Calculated properties

revPBE+D3 predicts that the potassium yttrium fluoride K3YF6 (space group P21/c, #14) (remark: without LO-TO splitting) has a highest zone-center phonon frequency of 445 cm⁻¹. vdW-DF-cx predicts that γ-CuI (remark: without LO-TO splitting) has a highest zone-center phonon frequency of 139 cm⁻¹. Experiment gives CuI (F-43m) a highest zone-centre phonon of 133.3 cm⁻¹ (zinc blende (gamma), single crystal, 10 K, first-order Raman scattering). r2SCAN, harmonic predicts that chalcopyrite CuGaS2 (space group I-42d, #122) (remark: without LO-TO splitting) has a highest zone-center phonon frequency of 361 cm⁻¹. Measurements on it find a highest zone-centre phonon of 372 cm⁻¹ (chalcopyrite, Raman spectroscopy). PET-OMat, harmonic, on a structure that the potential relaxed and DFT didn't gives chalcopyrite CuInS2 (space group I-42d, #122) (remark: without LO-TO splitting) a highest zone-center phonon frequency of 302 cm⁻¹. When it is measured, the highest zone-centre phonon is 328 cm⁻¹ (infrared spectroscopy). MS2 gives TbMnO3 (space group Pnma) (remark: without LO-TO splitting) a highest zone-center phonon frequency of 664 cm⁻¹. As measured, it has a highest zone-centre phonon of 612.2 cm⁻¹ (powder, polarized micro-Raman at room temperature). HSEsol gives rock-salt LaS (remark: without LO-TO splitting) a highest zone-center phonon frequency of 274 cm⁻¹. PET-OMat, harmonic, on a structure that the potential relaxed and DFT didn't gives xenotime HoPO4 (remark: without LO-TO splitting) a highest zone-center phonon frequency of 1012 cm⁻¹. Measurements on HoPO4 (I41/amd) find a highest zone-centre phonon of 1055 cm⁻¹ (295 K, micro-Raman). BLYP gives WOCl4 (space group I4, #79) (remark: without LO-TO splitting) a highest zone-center phonon frequency of 829 cm⁻¹. r2SCANh predicts that Ti2InC MAX phase (remark: without LO-TO splitting) has a highest zone-center phonon frequency of 643 cm⁻¹. vdW-DF-cx predicts that NiWO4 (space group P2/c) (remark: without LO-TO splitting) has a highest zone-center phonon frequency of 826 cm⁻¹. As measured, it has a highest zone-centre phonon of 892 cm⁻¹ (monoclinic wolframite, single crystal, 300 K, polarized Raman scattering). PBE+D3 gives sulvanite Cu3VS4 (remark: without LO-TO splitting) a highest zone-center phonon frequency of 440 cm⁻¹. rev-vdW-DF2 gives delafossite CuCrO2 (remark: without LO-TO splitting) a highest zone-center phonon frequency of 667 cm⁻¹. Measurements on it find a highest zone-centre phonon of 702.7 cm⁻¹ (3-layer polytype, powder, Raman).